Computed values

| Compound | Space group | Case | Functional | Result | experiment |
|---|---|---|---|---|---|
| Rb2SrCdAs2 | P-4m2, #115 | neutral Cd-on-Sr antisite defect, 24-site supercell | DFT-PBEsol | calculated maximum bandgap in the neighbourhood of the Fermi energy 0.358 eV; calculated E_LUMO − E_HOMO 0.358 eV | - |
| double perovskite Sr2AlTaO6 | - | H-on-O substitution, 1 of 24 replaced | hybrid DFT (HSE06) | calculated maximum bandgap in the neighbourhood of the Fermi energy 3.974 eV; calculated E_LUMO − E_HOMO 0.885 eV; cell spin magnetic moment 1 μ_B; highest spin magnetic moment among all atomic sites 0.627 μ_B | - |
| Hg4Zn3Te7 | Cm, #8 | In-on-Hg substitution (site 4 of 4), 1 of 12 replaced | hybrid DFT (HSE06) | calculated maximum bandgap in the neighbourhood of the Fermi energy 0.344 eV; calculated E_LUMO − E_HOMO 0.000 eV | - |
| Y8Zn4Ge4AsN15 | Cm, #8 | - | hybrid DFT (HSE06) | calculated maximum bandgap in the neighbourhood of the Fermi energy 1.966 eV; calculated E_LUMO − E_HOMO 1.966 eV | - |
| TiSi4C5 | Imm2, #44 | neutral Si-on-Ti antisite defect, 50-site supercell | DFT (r2SCAN) | calculated maximum bandgap in the neighbourhood of the Fermi energy 1.629 eV; calculated E_LUMO − E_HOMO 1.629 eV | - |
| hexagonal delafossite ScCuO2 | - | Mn-on-Sc substitution, 1 of 8 replaced | hybrid DFT (HSE06) | calculated maximum bandgap in the neighbourhood of the Fermi energy 1.863 eV; calculated E_LUMO − E_HOMO 1.479 eV; cell spin magnetic moment 4 μ_B; highest spin magnetic moment among all atomic sites 3.844 μ_B | undoped ScCuO2 (phase not stated): optical gap = 3.3 eV |
| GaAl3N4 | Cc, #9 | - | hybrid DFT (HSE06) | calculated maximum bandgap in the neighbourhood of the Fermi energy 4.495 eV; calculated E_LUMO − E_HOMO 4.495 eV | Al0.75Ga0.25N (alloy, wurtzite, P63mc): band gap = 5.25 eV (film, 300 K, deep-UV photoluminescence) |
| GeSi11 | R3 | In substituting for Ge, 1 in 4 | DFT-PBEsol | calculated maximum bandgap in the neighbourhood of the Fermi energy 0.229 eV; calculated E_LUMO − E_HOMO 0.000 eV | - |
| Sn2Si4C5Ge | P2, #3 | neutral Ge-on-Sn antisite defect, 24-site supercell | HISS+SOC | calculated maximum bandgap in the neighbourhood of the Fermi energy 1.244 eV; calculated E_LUMO − E_HOMO 1.244 eV | - |
| LaYO3 | P-6m2 | - | MS-PBEl | calculated maximum bandgap in the neighbourhood of the Fermi energy 2.153 eV; calculated E_LUMO − E_HOMO 2.153 eV | - |
| wolframite-type ScTaO4 | P2/c, #13 | Lu-on-Sc substitution, 1 of 4 replaced | DD-PBE0 | calculated maximum bandgap in the neighbourhood of the Fermi energy 6.276 eV; calculated E_LUMO − E_HOMO 6.276 eV | - |
| β-Gd2Mo3O12 | P-42_1m, #113 | Cl-on-O substitution (site 3 of 4), 1 of 24 replaced | hybrid DFT (HSE06) | calculated maximum bandgap in the neighbourhood of the Fermi energy 2.466 eV; calculated E_LUMO − E_HOMO 2.304 eV; cell spin magnetic moment 29 μ_B; highest spin magnetic moment among all atomic sites 6.935 μ_B | - |